Simulation summary

SbNS2Cl6 (Immm) / r²SCAN+rVV10 / volume 25.2 Å³ per atom [experiment: volume 26.22 Å³/atom (diffraction)]
monoclinic Ni₁₁Zn (C2/m, No. 12) / r2SCAN / volume 10.7 Å³ per atom